Calculated properties

formula & symmetry & case & functional & remark & result & experiment \\
\hline
trigonal Na$_2$PtC$_6$N$_6$ & No. 162 & +1.5% biaxial strain in the (0001) plane & PBEsol & - & electron effective mass m* 2.79 m₀ & - \\
cubic ScB$_{12}$ & - & at 4.5 GPa & r2SCAN & - & lattice constant a 7.355 angstrom; ρ$_{calc}$ 2.916 g cm⁻³; average nearest-neighbor distance ⟨d$_{NN}$⟩ 1.759 angstrom; distance from scandium to the closest atom in its first coordination shell 2.733 angstrom; maximum first-shell Sc–neighbour separation r$_{max}$ 2.733 angstrom; (V − V$_0$)/V$_0$ -1.920 % & ScB12 (UB12 type, Fm-3m) at ambient pressure: a = 7.422 Å (X-ray powder diffraction); ScB12 (cubic, Fm-3m) at ambient pressure: density = 2.836 g/cm³ (X-ray density) \\
MgTiZn & P4/nmm & - & PET-OMat-S (machine-learned potential) & without LO-TO splitting & maximum zone-center phonon frequency (no LO-TO splitting) 256 cm-1 & - \\
A-type Y$_2$O$_3$ & No. 164 & -2.4% uniaxial strain along [1-100] & PBEsol & - & mean atomic volume 13 Å3/atom & unstrained Y2O3 (Ia-3): volume = 14.90 Å³/atom (295 K, diffraction) \\
hexagonal PtNi$_7$ & No. 187 & -1.2% biaxial strain in the (0001) plane & r2SCAN & - & out-of-plane strain ε$_⊥$ for the (0001) orientation 0.910 % & - \\
Sc3MoHf3N8 & R-3m & - & MACE-MPA-0 (machine-learned potential) & - & formation enthalpy -1.6 eV per atom & - \\
tetragonal BaPbO$_2$ & No. 123 & - & MACE-MPA-0 (machine-learned potential) & - & arithmetic mean of the Voigt and Reuss shear moduli 34.63 GPa; E$_{Hill}$ 90.41 GPa; elastic stiffness constant C$_{11}$ 118.3 GPa; elastic stiffness constant C$_{12}$ 59.10 GPa; elastic stiffness constant C$_{13}$ 49.54 GPa; elastic stiffness constant C$_{33}$ 145.1 GPa & - \\
tetragonal PtNi$_2$CuCo$_4$ & No. 99 & - & PBEsol & - & density of states within about 0.2 eV of the Fermi energy 1.239 states/eV per atom; spin polarisation of the electronic states near the Fermi level -72.31 %; E$_{Hill}$ 281.6 GPa; elastic stiffness constant C$_{11}$ 421.3 GPa; elastic stiffness constant C$_{12}$ 105.8 GPa; elastic stiffness constant C$_{13}$ 179.8 GPa & - \\
Na2TlInBr4 & Imma & - & HSE06 & - & computed E$_g$ 3.1 eV & - \\
tetragonal VCo$_2$Pt & No. 123 & - & r2SCAN & doubtful & net magnetic moment μ 0.2 μ_B/atom & - \\
cubic VCoSb & No. 216 & spins parallel & HSE06 & - & net magnetic moment μ 0.3 μ_B/atom & VCoSb (C1b, F-43m): saturation moment per atom = 0.06 μB (annealed at 850 C, weak itinerant ferromagnet, static magnetization) \\
Bi & Pnma & - & PBEsol & - & lattice constant a 6.371 angstrom; lattice parameter b 4.599 angstrom; cell parameter along the c axis 4.531 angstrom; ρ$_{calc}$ 10.46 g cm⁻³; average nearest-neighbor distance ⟨d$_{NN}$⟩ 3.213 angstrom & Bi (R-3m): density = 9.78 g/cm³ (printed as specific gravity) \\
trigonal Nb$_2$Mo$_2$CN$_3$ & No. 156 & at 6 GPa & optB88-vdW & - & mean atomic volume 11 Å3/atom & - \\
rhombohedral Ti$_3$IrNi$_3$Si$_5$ & No. 160 & +2% biaxial strain in the (0001) plane & TM & - & computed E$_g$ 0.0 eV & - \\
hexagonal TiC & No. 187 & on the lattice of WC & GW (G₀W₀@PBE) & - & density of states within about 0.2 eV of the Fermi energy 0.194 states/eV per atom; mean Fermi velocity ⟨v$_F$⟩ 3.436 10⁵ m/s & - \\
rhombohedral ZnInPS & No. 160 & - & HSE06 & - & electron effective mass m* 0.15 m₀ & - \\
Sc2FeCo3 & R-3m & - & r2SCAN & - & computed E$_g$ 0.0 eV & - \\
orthorhombic C$_2$Cl$_4$N$_3$P & No. 63 & - & r2SCAN+D3(BJ) & - & lattice constant a 7.014 angstrom; lattice parameter b 12.80 angstrom; cell parameter along the c axis 8.616 angstrom; ρ$_{calc}$ 2.051 g cm⁻³; average nearest-neighbor distance ⟨d$_{NN}$⟩ 1.560 angstrom & - \\
monoclinic Ni$_2$Se$_3$S & No. 12 & C2/m order with 29% unlike pairs & BEEF-vdW & - & density of states within about 0.4 eV of the Fermi energy 0.488 states/eV per atom & - \\
BeHgZn2Te4 & R3m & - & CAM-B3LYP & - & computed E$_g$ 4.3 eV & - \\
orthorhombic SrCd$_6$ZnAg$_3$ & No. 38 & at 6 GPa & PBEsol & - & density of states within about 0.4 eV of the Fermi energy 0.380 states/eV per atom & - \\
tetragonal Na$_4$UO$_5$ & No. 87 & - & SevenNet-0+D3(BJ) (machine-learned potential) & - & formation enthalpy -2.5 eV per atom & formation enthalpy = -2457 kJ/mol (298.15 K, solution calorimetry) \\
monoclinic Cs$_2$UO$_2$Cl$_4$ & No. 12 & +2.25% biaxial strain in the (001) plane, other dimensions held & r2SCAN & - & computed min. direct gap 2.571 eV & - \\
C26H16S2 & P2/c & - & r2SCAN+D4 & - & formation enthalpy 0.0 eV per atom & - \\